First-principles data

Q: What does r2SCAN meta-GGA give for the (11-23) surface of Sr3CaGe8 (R32)?
A: The surface energy σ is 0.6 J m-2.

Task: estimate the r2SCAN+rVV10 result for tetragonal AsBSi2 (I-42d, no. 122).
Answer: average volume per atom 16 Å³/atom

Q: What does r2SCAN+rVV10 give for tetragonal BeSb2Sn (110) (I-42d, no. 122)?
A: The IP is 4.7 eV.

Q: What does r2SCAN meta-GGA give for Ba3MoO6 (Fm-3m)?
A: The average volume per atom is 17 Å³/atom.

Q: What does AMSET without the carriers' screening of phonons (r2SCAN's bands fitted to HSE06's, without spin-orbit coupling) give for rhombohedral Mo2O9Ra3 (R-3c, no. 167) (temperature: 900, bands: hse06, carriers: electrons, doping: 19)?
A: The Seebeck coefficient calculated with AMSET at 900 K and an electron concentration of 10¹⁹ cm⁻³ is -596 μV K⁻¹, the (S²σ)_max (n-type, T = 900 K, AMSET) is 0.5 μW/(cm K²), the peak n-type thermoelectric power factor S²σ at 900 K along the most favorable axis, from AMSET is 0.7 μW/(cm K²), the ratio of the maximum n-type power factor along the best axis to the worst-axis power factor at the same carrier concentration (AMSET, 900 K) is 1.6 and the zT_max (n-type, 900 K, assumed κ_lat) is 0.05.

Q: What does r2SCAN meta-GGA give for orthorhombic BaGe2O5 (Pbam, no. 55)?
A: The calculated Kane energy E_P of the lowest direct interband transition is 0.00 eV.

Q: What does a learned potential, harmonic, on a structure that the potential relaxed and DFT didn't give for Ag2MoO4 (Fd-3m)?
A: The MLIP-predicted lowest ω_opt(Γ) (< 0 if imaginary) is 56 cm^-1, the highest Γ-point phonon frequency without LO-TO splitting (machine-learning potential) is 890 cm^-1, the lowest vibrational wavenumber among modes that double the unit cell (machine-learned force field, negative when imaginary) is 26 cm^-1, the frequency of the most unstable phonon mode with a machine-learned interatomic potential (negative, or 0 if all modes are stable) is 0 cm^-1, the upper limit of the phonon spectrum predicted by an ML potential is 897 cm^-1 and the average vibrational frequency calculated with a machine-learned force field is 290 cm^-1.
Measurements on Ag2MoO4 (Fd-3m) find a highest zone-centre phonon of 872 cm⁻¹ (powder, 295 K, micro-Raman).

Task: estimate the vdW-DF-cx result for orthorhombic IrOY3 (Cmcm, no. 63).
Answer: average volume per atom 20 Å³/atom

Task: estimate the DFT (PBEsol) result for tetragonal Bi2CaRh (P4/nmm, no. 129).
Answer: calculated band-gap energy 0.0 eV

Q: What does r2SCAN meta-GGA give for tetragonal N2NiZr2 (I4/mmm, no. 139)?
A: The ratio of the two largest principal plasma energies (smaller/larger) is 1, the α_sol (flat surface) is 51 %, the visible light transmission (VLT) at 200 nm film thickness is 0.00 %, the localized surface plasmon resonance quality factor −ε_1/ε_2 at 555 nm is 0.00, the 555 nm reflectivity is 36 % and the 555 nm reflectivity contrast between light polarizations is 20 points.

Task: estimate the Boltzmann equation in r2SCAN+rVV10, with Cd's mass set to 200.6 result for orthorhombic Cd3S2Se (Fdd2, no. 43) (temperature: 300, mass of: Cd, mass: 200.6).
Answer: directionally averaged κ_L at 300 K from the r2SCAN phonon BTE with one element's mass altered 3.78 W m-1 K-1, largest eigenvalue of κ_lat (r2SCAN, phonon BTE, T = 300 K, one element's mass altered) 3.91 W m-1 K-1, r2SCAN BTE phonon thermal conductivity κ_ph in the direction of poorest heat conduction at 300 K, with one element assigned a different mass 3.62 W m-1 K-1, ratio of κ_ph along the most conductive direction to that along the least conductive at 300 K with one element assigned a different mass (Boltzmann transport, r²SCAN meta-GGA) 1.08, orientationally averaged lattice thermal conductivity κ_l at 300 K with monoisotopic elements and mass substitution on one species (Peierls–Boltzmann equation, r2SCAN) 3.85 W m-1 K-1 and average frequency-normalised phonon broadening at 300 K from Boltzmann transport in r2SCAN with a modified mass for one element 1.15 %

Q: What does r2SCAN meta-GGA give for rhombohedral Mn5Ni8Sn3 (R-3m, no. 166)?
A: The volumetric mass density is 8.55 g/cm3, the energy relative to the most stable decomposition products is 22 meV per atom, the cohesive energy is 4.19 eV atom⁻¹ and the total DOS at the Fermi energy is 0.56 per eV per atom.

Task: estimate the r2SCAN with independent particles and HSE06's gap result for Sr3Ga4O9 (P-1) (gap: HSE06, wavelength: 589, thickness: 500).
Answer: polarization anisotropy of the absorption onset 0.20 eV, linear absorption coefficient at a wavelength of 589 nm 0.00 per μm, photovoltaic efficiency limit for an absorber thickness of 500 nm 0.0 %, high-frequency dielectric constant ε_∞ in the independent-particle approximation 2.99 and Abbe number 43.5

Q: What does r2SCAN+U give for Pb5Ti5O14 (P1)?
A: The a-axis lattice thermal conductivity κ_lat at 300 K (r2SCAN+U, phonon BTE) is 1.72 W m-1 K-1, the b-axis lattice thermal conductivity κ_l at T = 300 K from Boltzmann transport theory at the r²SCAN+U level is 2.05 W m-1 K-1, the κ_ph ∥ c (300 K, BTE, r2SCAN with Hubbard U) is 2.47 W m-1 K-1, the phonon thermal conductivity κ_ph in the direction where it is highest, from the Boltzmann equation with r2SCAN+U at 300 K is 2.59 W m-1 K-1, the phonon mean free path at 50% cumulative lattice thermal conductivity at 300 K (BTE, r2SCAN+U) is 16.1 nm and the κ_l,avg (300 K, isotopically pure, BTE, r²SCAN+U) is 2.06 W m-1 K-1.

Q: What does a learned potential, quasi-harmonic to first order, on a structure that the potential relaxed and DFT didn't give for monoclinic Cu2S3Si (Cc, no. 9)?
A: The direction-averaged linear CTE at 300 K (MLIP) is 10.3 10⁻⁶/K, the mean linear thermal expansion coefficient from 300 to 1000 K predicted by a machine-learning potential is 11.4 10⁻⁶/K, the average Grüneisen parameter at 300 K from a machine-learning potential is 1.269 and the thermal pressure coefficient at 300 K from a machine-learning potential is 2.59 MPa/K.

Q: What does r2SCAN+rVV10 give for monoclinic Ni3Sb2Te2 (Cm, no. 8)?
A: The average volume per atom is 20 Å³/atom.